Computed values

Crystal & Symmetry & Method & Result & experimental value \\
\hline
MnAs & P63/mmc & PET-OMat-S (machine-learned potential) & volume 16 Å³/atom & MnAs (Pnma): volume = 16.73 Å³/atom (diffraction) \\
magnesium monosulfide & No. 186 & B3LYP & calculated band gap 5.0 eV & - \\